molybdenum diselenide (MoSe₂), ultrathin sheet, -0.5% in-plane biaxial strain | GGA-PBEsol | IP 5.3 eV
In2GaAs2P5 [R3m] | GGA-PBEsol | formation energy per atom 0.0 eV/atom
AgSnN [P6₃mc, hexagonal] | DFT-LDA (remark: doubtful) | density of states N(E) averaged over approximately E_F ± 0.2 eV 0.045 states/eV per atom
In₂GaPAs₂ [P4̄m2, tetragonal] | PET-MAD-S 1.6+D3(BJ) (machine-learned potential) | bulk modulus K 63 GPa
Ti₄Cu₅Ni [P4/mmm, tetragonal], fixed Ti₄Co₅Ni cell | GGA-PBEsol | calculated bandgap 0.0 eV
WMoS₆ [P4/mmm, tetragonal] | PET-OMAD-S (machine-learned potential) | atomic volume 25 Å^3/atom
In₂AlP₃ [P3m1, trigonal] | r²SCAN | calculated direct band gap 1.676 eV
Cs₂LiInCl₆ [Fm3̄m, cubic] | PET-OMat-S (machine-learned potential) | atomic volume 29 Å^3/atom; vs measured: Cs2LiInCl6 (R-3m): volume 28.02 Å³/atom (diffraction)